Ta3Zn (space group Pm-3n, No. 223)
functional: DFT (r2SCAN)
computed band gap: 0.00 eV

ordered PuSe0.25S0.75 (space group Pm-3m, No. 221)
functional: HSEsol
computed band gap: 0.00 eV

alpha-antimony tritelluride, +1.12% shear strain between [1-100] and [0001]
functional: rev-vdW-DF2
computed band gap: 0.00 eV
measured: unstrained Sb2Te3 (R-3m): band gap 0.28 eV

LiO4Cl (space group P42/nmc, No. 137)
functional: DFT (LDA)
computed band gap: 5.42 eV

SbGa2NAs2 (space group Imm2, No. 44)
functional: DFT (LDA)
computed band gap: 0.00 eV

ordered W0.5Mo0.5AsBr (space group P3m1, No. 156), +1% biaxial strain in the (0001) plane
functional: r2SCAN+rVV10
computed band gap: 0.64 eV

CaOF (space group C2/m), +1.2% biaxial strain in the (001) plane
functional: r2SCAN+rVV10
computed band gap: 4.19 eV

C4F6 (space group R-3m, No. 166)
functional: HSE06+D3
computed band gap: 7.71 eV

Cs2ScAgCl6 (space group Fm-3m, No. 225)
functional: hybrid DFT (HSE06)
computed band gap: 4.97 eV

Ag2CuAl (space group P4/mmm, No. 123), on the lattice of Ni2CuAl
functional: hybrid DFT (HSE06)
computed band gap: 0.00 eV

ordered Mg0.5Zn0.5Rh2Ga (space group P4/mmm, No. 123), P4/mmm order with 33% unlike pairs
functional: SOGGA
computed band gap: 0.00 eV

La3Te4 (space group R-3m, No. 166), on the lattice of La3Se4
functional: r2SCAN+rVV10
computed band gap: 0.00 eV

SbPTe (space group P4/nmm, No. 129)
functional: HSE06+D3(BJ)
computed band gap: 0.00 eV

TiGeO4 (space group C2/m)
functional: vdW-DF3-opt2
computed band gap: 2.67 eV

SmIr3B (space group Pm-3m, No. 221), +0.75% biaxial strain in the (001) plane
functional: DFT (r2SCAN)
computed band gap: 0.00 eV

In8AlGaAs10 (space group Cm), +2% uniaxial strain along [010]
functional: DFT-PBEsol
computed band gap: 0.00 eV

Mg5RhZn (space group P4/mmm, No. 123)
functional: DFT (r2SCAN)
computed band gap: 0.00 eV

Sc2AlNbO7 (space group C2/m, No. 12), C2/m order with 0% unlike pairs
functional: AM05
computed band gap: 1.68 eV

HfZrSiO6 (space group I4mm, No. 107), on the lattice of HfZrTiO6
functional: DFT-PBEsol
computed band gap: 0.40 eV

NiAg6 (space group R-3m, No. 166)
functional: DFT (LDA)
computed band gap: 0.00 eV

ordered Mg0.5Hg0.25Cd0.25Te (space group P3m1, No. 156), on the lattice of Mg2HgZnTe4
functional: WC
computed band gap: 0.75 eV

MnNbSe3 (space group P21/m), on the lattice of MnVSe3
functional: hybrid DFT (HSE06)
computed band gap: 0.00 eV

Y3Sc3RhPbSi (space group P-6, No. 174), -2.4% biaxial strain in the (0001) plane
functional: AM05
computed band gap: 0.00 eV

TaSb (space group P213, No. 198)
functional: DFT (r2SCAN)
computed band gap: 0.00 eV